{"formula": "AgHgAs", "sg": "Pnma", "xc": "a learned potential, on a structure that the potential relaxed and DFT didn't", "MLIP-relaxed volume (no DFT relaxation) [Å³/atom]": 21.46, "E_f (MLIP energy and geometry, not DFT-relaxed) [eV/atom]": 0.149, "machine-learned force field energy above the hull of competing phases (MLFF-optimised geometry, not optimised by DFT) [meV atom⁻¹]": 173}
{"formula": "CaAl2F8", "sg": "P21", "xc": "a learned potential, on a structure that the potential relaxed and DFT didn't", "MLIP-relaxed volume (no DFT relaxation) [Å³/atom]": 11.86, "E_f (MLIP energy and geometry, not DFT-relaxed) [eV/atom]": -3.975, "machine-learned force field energy above the hull of competing phases (MLFF-optimised geometry, not optimised by DFT) [meV atom⁻¹]": 43}
{"formula": "NaBaGeTaO6", "sg": "F-43m", "xc": "a learned potential, on a structure that the potential relaxed and DFT didn't", "MLIP-relaxed volume (no DFT relaxation) [Å³/atom]": 11.76, "E_f (MLIP energy and geometry, not DFT-relaxed) [eV/atom]": -2.714, "machine-learned force field energy above the hull of competing phases (MLFF-optimised geometry, not optimised by DFT) [meV atom⁻¹]": 68}
{"formula": "Re3Ge", "sg": "P-6m2", "xc": "a learned potential, on a structure that the potential relaxed and DFT didn't", "MLIP-relaxed volume (no DFT relaxation) [Å³/atom]": 14.56, "E_f (MLIP energy and geometry, not DFT-relaxed) [eV/atom]": 0.097, "machine-learned force field energy above the hull of competing phases (MLFF-optimised geometry, not optimised by DFT) [meV atom⁻¹]": 105}
{"formula": "MgCoSb2", "sg": "Pnma", "xc": "a learned potential, on a structure that the potential relaxed and DFT didn't", "MLIP-relaxed volume (no DFT relaxation) [Å³/atom]": 20.19, "E_f (MLIP energy and geometry, not DFT-relaxed) [eV/atom]": -0.208, "machine-learned force field energy above the hull of competing phases (MLFF-optimised geometry, not optimised by DFT) [meV atom⁻¹]": 125}
{"formula": "BeAl2B8C8", "sg": "P3m1", "xc": "a learned potential, on a structure that the potential relaxed and DFT didn't", "MLIP-relaxed volume (no DFT relaxation) [Å³/atom]": 8.75, "E_f (MLIP energy and geometry, not DFT-relaxed) [eV/atom]": -0.061, "machine-learned force field energy above the hull of competing phases (MLFF-optimised geometry, not optimised by DFT) [meV atom⁻¹]": 95}
{"formula": "Sc2SnSe5", "sg": "Pbam", "xc": "a learned potential, on a structure that the potential relaxed and DFT didn't", "MLIP-relaxed volume (no DFT relaxation) [Å³/atom]": 21.41, "E_f (MLIP energy and geometry, not DFT-relaxed) [eV/atom]": -1.240, "machine-learned force field energy above the hull of competing phases (MLFF-optimised geometry, not optimised by DFT) [meV atom⁻¹]": 147}
{"formula": "VCo3B8", "sg": "Pm", "xc": "a learned potential, on a structure that the potential relaxed and DFT didn't", "MLIP-relaxed volume (no DFT relaxation) [Å³/atom]": 7.51, "E_f (MLIP energy and geometry, not DFT-relaxed) [eV/atom]": -0.100, "machine-learned force field energy above the hull of competing phases (MLFF-optimised geometry, not optimised by DFT) [meV atom⁻¹]": 265}
{"formula": "As2O3", "sg": "R-3c", "xc": "a learned potential, on a structure that the potential relaxed and DFT didn't", "MLIP-relaxed volume (no DFT relaxation) [Å³/atom]": 17.12, "E_f (MLIP energy and geometry, not DFT-relaxed) [eV/atom]": -1.296, "machine-learned force field energy above the hull of competing phases (MLFF-optimised geometry, not optimised by DFT) [meV atom⁻¹]": 85, "expt.": "As2O3 (P21/c): volume = 15.74 Å³/atom (diffraction); As2O3 (phase not stated): formation enthalpy = -655.2 kJ/mol (298 K)"}
{"formula": "BaTiB2O6", "sg": "P-3m1", "xc": "a learned potential, on a structure that the potential relaxed and DFT didn't", "MLIP-relaxed volume (no DFT relaxation) [Å³/atom]": 12.55, "E_f (MLIP energy and geometry, not DFT-relaxed) [eV/atom]": -2.959, "machine-learned force field energy above the hull of competing phases (MLFF-optimised geometry, not optimised by DFT) [meV atom⁻¹]": 172, "expt.": "BaTiB2O6 (R-3): volume = 11.92 Å³/atom (diffraction)"}
{"formula": "Hf2TlB3", "sg": "R-3m", "xc": "a learned potential, on a structure that the potential relaxed and DFT didn't", "MLIP-relaxed volume (no DFT relaxation) [Å³/atom]": 13.03, "E_f (MLIP energy and geometry, not DFT-relaxed) [eV/atom]": -0.774, "machine-learned force field energy above the hull of competing phases (MLFF-optimised geometry, not optimised by DFT) [meV atom⁻¹]": 45}
{"formula": "Zr2CN4", "sg": "P-3m1", "xc": "a learned potential, on a structure that the potential relaxed and DFT didn't", "MLIP-relaxed volume (no DFT relaxation) [Å³/atom]": 12.39, "E_f (MLIP energy and geometry, not DFT-relaxed) [eV/atom]": -1.138, "machine-learned force field energy above the hull of competing phases (MLFF-optimised geometry, not optimised by DFT) [meV atom⁻¹]": -1}
{"formula": "ScSi", "sg": "P6_3/mmc", "xc": "a learned potential, on a structure that the potential relaxed and DFT didn't", "MLIP-relaxed volume (no DFT relaxation) [Å³/atom]": 19.88, "E_f (MLIP energy and geometry, not DFT-relaxed) [eV/atom]": -0.626, "machine-learned force field energy above the hull of competing phases (MLFF-optimised geometry, not optimised by DFT) [meV atom⁻¹]": 195}
{"formula": "HgSn8", "sg": "R-3m", "xc": "a learned potential, on a structure that the potential relaxed and DFT didn't", "MLIP-relaxed volume (no DFT relaxation) [Å³/atom]": 35.28, "E_f (MLIP energy and geometry, not DFT-relaxed) [eV/atom]": 0.052, "machine-learned force field energy above the hull of competing phases (MLFF-optimised geometry, not optimised by DFT) [meV atom⁻¹]": 52}
{"formula": "SiB5C", "sg": "Cm", "xc": "a learned potential, on a structure that the potential relaxed and DFT didn't", "MLIP-relaxed volume (no DFT relaxation) [Å³/atom]": 8.48, "E_f (MLIP energy and geometry, not DFT-relaxed) [eV/atom]": 0.029, "machine-learned force field energy above the hull of competing phases (MLFF-optimised geometry, not optimised by DFT) [meV atom⁻¹]": 142}
{"formula": "BaVAs2", "sg": "P6_3/mmc", "xc": "a learned potential, on a structure that the potential relaxed and DFT didn't", "MLIP-relaxed volume (no DFT relaxation) [Å³/atom]": 23.33, "E_f (MLIP energy and geometry, not DFT-relaxed) [eV/atom]": -0.666, "machine-learned force field energy above the hull of competing phases (MLFF-optimised geometry, not optimised by DFT) [meV atom⁻¹]": 259}
{"formula": "SiB12C2", "sg": "Cm", "xc": "a learned potential, on a structure that the potential relaxed and DFT didn't", "MLIP-relaxed volume (no DFT relaxation) [Å³/atom]": 7.93, "E_f (MLIP energy and geometry, not DFT-relaxed) [eV/atom]": -0.063, "machine-learned force field energy above the hull of competing phases (MLFF-optimised geometry, not optimised by DFT) [meV atom⁻¹]": 37}
{"formula": "TaAl", "sg": "Fd-3m", "xc": "a learned potential, on a structure that the potential relaxed and DFT didn't", "MLIP-relaxed volume (no DFT relaxation) [Å³/atom]": 16.55, "E_f (MLIP energy and geometry, not DFT-relaxed) [eV/atom]": 0.038, "machine-learned force field energy above the hull of competing phases (MLFF-optimised geometry, not optimised by DFT) [meV atom⁻¹]": 339, "expt.": "TaAl (phase not stated): formation enthalpy = -19.2 kcal/mol (298 K)"}
{"formula": "LaMn2Al2", "sg": "I4/mmm", "xc": "a learned potential, on a structure that the potential relaxed and DFT didn't", "MLIP-relaxed volume (no DFT relaxation) [Å³/atom]": 21.01, "E_f (MLIP energy and geometry, not DFT-relaxed) [eV/atom]": -0.189, "machine-learned force field energy above the hull of competing phases (MLFF-optimised geometry, not optimised by DFT) [meV atom⁻¹]": 134}
{"formula": "Ti7Mo2", "sg": "P-6m2", "xc": "a learned potential, on a structure that the potential relaxed and DFT didn't", "MLIP-relaxed volume (no DFT relaxation) [Å³/atom]": 16.75, "E_f (MLIP energy and geometry, not DFT-relaxed) [eV/atom]": 0.077, "machine-learned force field energy above the hull of competing phases (MLFF-optimised geometry, not optimised by DFT) [meV atom⁻¹]": 114}
{"formula": "BiNbO4", "sg": "R3", "xc": "a learned potential, on a structure that the potential relaxed and DFT didn't", "MLIP-relaxed volume (no DFT relaxation) [Å³/atom]": 19.67, "E_f (MLIP energy and geometry, not DFT-relaxed) [eV/atom]": -2.011, "machine-learned force field energy above the hull of competing phases (MLFF-optimised geometry, not optimised by DFT) [meV atom⁻¹]": 229, "expt.": "BiNbO4 (P-1): volume = 13.55 Å³/atom (diffraction)"}
{"formula": "Y2Fe3", "sg": "P4332", "xc": "a learned potential, on a structure that the potential relaxed and DFT didn't", "MLIP-relaxed volume (no DFT relaxation) [Å³/atom]": 19.63, "E_f (MLIP energy and geometry, not DFT-relaxed) [eV/atom]": 0.361, "machine-learned force field energy above the hull of competing phases (MLFF-optimised geometry, not optimised by DFT) [meV atom⁻¹]": 391}
{"formula": "Nb7Co9Sb8", "sg": "F-43m", "xc": "a learned potential, on a structure that the potential relaxed and DFT didn't", "MLIP-relaxed volume (no DFT relaxation) [Å³/atom]": 17.15, "E_f (MLIP energy and geometry, not DFT-relaxed) [eV/atom]": -0.271, "machine-learned force field energy above the hull of competing phases (MLFF-optimised geometry, not optimised by DFT) [meV atom⁻¹]": 103}
{"formula": "Nb4Ge3", "sg": "P-42m", "xc": "a learned potential, on a structure that the potential relaxed and DFT didn't", "MLIP-relaxed volume (no DFT relaxation) [Å³/atom]": 16.51, "E_f (MLIP energy and geometry, not DFT-relaxed) [eV/atom]": -0.459, "machine-learned force field energy above the hull of competing phases (MLFF-optimised geometry, not optimised by DFT) [meV atom⁻¹]": 73}